DFT results

PET-OMAD-S (machine-learned potential) predicts that half-Heusler lithium zinc arsenide (F-43m) has a longitudinal acoustic velocity (polycrystalline average) of 4.843 km s⁻¹, a transverse sound velocity v_t of the polycrystalline aggregate of 2.935 km s⁻¹ and a Debye characteristic temperature from elastic data of 376.0 K.

DFT (PBE) predicts that MnCoCuAl (P4mm) (remark: not the ground state) has a longitudinal acoustic velocity (polycrystalline average) of 5.809 km s⁻¹, a transverse sound velocity v_t of the polycrystalline aggregate of 3.105 km s⁻¹ and a Debye characteristic temperature from elastic data of 444.5 K.

DFT (PBEsol) gives CsSbO3 (Pm-3m) a longitudinal acoustic velocity (polycrystalline average) of 5.961 km s⁻¹, a transverse sound velocity v_t of the polycrystalline aggregate of 3.627 km s⁻¹ and a Debye characteristic temperature from elastic data of 493.2 K.

PET-OMAD-S (machine-learned potential) predicts that SnGe5Si10 (P1) has a longitudinal acoustic velocity (polycrystalline average) of 6.041 km s⁻¹, a transverse sound velocity v_t of the polycrystalline aggregate of 3.435 km s⁻¹ and a Debye characteristic temperature from elastic data of 408.6 K.

DFT (PBE) predicts that zincblende aluminum monophosphide has a longitudinal acoustic velocity (polycrystalline average) of 7.902 km s⁻¹, a transverse sound velocity v_t of the polycrystalline aggregate of 4.509 km s⁻¹ and a Debye characteristic temperature from elastic data of 540.1 K. Experimentally, AlP (F-43m) has a Debye temperature of 687 K (300 K).

GFN1-xTB (tight binding) predicts that InGa5P3As3 (P31m) has a longitudinal acoustic velocity (polycrystalline average) of 4.863 km s⁻¹, a transverse sound velocity v_t of the polycrystalline aggregate of 2.664 km s⁻¹ and a Debye characteristic temperature from elastic data of 309.2 K.

PET-OMAD-S+D3(BJ) (machine-learned potential) predicts that zincblende cadmium(II) sulfide has a longitudinal acoustic velocity (polycrystalline average) of 4.136 km s⁻¹, a transverse sound velocity v_t of the polycrystalline aggregate of 1.761 km s⁻¹ and a Debye characteristic temperature from elastic data of 205.3 K. As measured, CdS (P63mc) has a longitudinal speed of sound of 4.5 km/s (300 K) and a transverse speed of sound of 1.8 km/s (300 K). As measured, CdS (wurtzite, P63mc) has a Debye temperature of 215 K (calorimetric, low-temperature limit).

DFT (PBEsol) gives the potassium thallium titanium fluoride KTlTiF6 (P3m1) a longitudinal acoustic velocity (polycrystalline average) of 2.999 km s⁻¹, a transverse sound velocity v_t of the polycrystalline aggregate of 1.468 km s⁻¹ and a Debye characteristic temperature from elastic data of 197.3 K.

DFT (PBE) gives Ca3GeS (Pm-3m) (remark: doubtful: differences from other cells or methods may come from unequal k-meshes, smearings or other settings) a longitudinal acoustic velocity (polycrystalline average) of 5.364 km s⁻¹, a transverse sound velocity v_t of the polycrystalline aggregate of 3.231 km s⁻¹ and a Debye characteristic temperature from elastic data of 346.1 K.

PET-MAD-S 1.6 (machine-learned potential) gives cubic CsPbF3 (Pm-3m) a longitudinal acoustic velocity (polycrystalline average) of 3.347 km s⁻¹, a transverse sound velocity v_t of the polycrystalline aggregate of 1.691 km s⁻¹ and a Debye characteristic temperature from elastic data of 199.8 K.

PET-MAD-S 1.6 (machine-learned potential) gives Sn3Si3Ge2 (Cm) a longitudinal acoustic velocity (polycrystalline average) of 4.591 km s⁻¹, a transverse sound velocity v_t of the polycrystalline aggregate of 2.557 km s⁻¹ and a Debye characteristic temperature from elastic data of 285.4 K.

PBEsol+D3(BJ) predicts that CsKNaAlH6 (F-43m) has a longitudinal acoustic velocity (polycrystalline average) of 4.746 km s⁻¹, a transverse sound velocity v_t of the polycrystalline aggregate of 2.933 km s⁻¹ and a Debye characteristic temperature from elastic data of 405.7 K.

PBE+D3(BJ) predicts that stannic sulfide (SnS2) (Fd-3m) has a longitudinal acoustic velocity (polycrystalline average) of 4.278 km s⁻¹, a transverse sound velocity v_t of the polycrystalline aggregate of 2.548 km s⁻¹ and a Debye characteristic temperature from elastic data of 293.1 K.

MACE-MPA-0 (machine-learned potential) predicts that normal spinel Mg2SnO4 (Fd-3m) has a longitudinal acoustic velocity (polycrystalline average) of 7.103 km s⁻¹, a transverse sound velocity v_t of the polycrystalline aggregate of 3.789 km s⁻¹ and a Debye characteristic temperature from elastic data of 556.3 K. In experiments on it, the longitudinal speed of sound is 6.83 km/s (spinel, polycrystal) and the transverse speed of sound is 3.91 km/s (spinel, polycrystal).

PET-OMat-S (machine-learned potential) predicts that 3C-aluminium nitride has a longitudinal acoustic velocity (polycrystalline average) of 10.57 km s⁻¹, a transverse sound velocity v_t of the polycrystalline aggregate of 6.265 km s⁻¹ and a Debye characteristic temperature from elastic data of 938.6 K. Experiment gives AlN (P63mc) a transverse speed of sound of 6.396 km/s (single crystal, average of measured single-crystal elastic constants). Experiment gives AlN (wurtzite, P63mc) a longitudinal speed of sound of 10127 m/s and a Debye temperature of 950 K (0 K, calorimetric).

DFT (PBEsol) predicts that zincblende mercury(II) selenide (remark: doubtful) has a longitudinal acoustic velocity (polycrystalline average) of 2.901 km s⁻¹, a transverse sound velocity v_t of the polycrystalline aggregate of 1.220 km s⁻¹ and a Debye characteristic temperature from elastic data of 133.6 K. Measurements on it find a Debye temperature of 152 K (zinc blende, from elastic constants).